Benchmark for Sc2GeO5 (C2/c)

Volume: calculated: PBEsol 12.59 Å³/atom; PET-OMat-S (machine-learned potential) 13.06 Å³/atom; SG4 12.64 Å³/atom; r2SCAN 12.69 Å³/atom; HSE06 12.66 Å³/atom; r²SCAN+rVV10 12.6 Å³/atom; MACE-MPA-0 (machine-learned potential) 13.03 Å³/atom; rigid-ion Morse (force field) 12.68 Å³/atom | expt.: 12.69 Å³/atom (diffraction)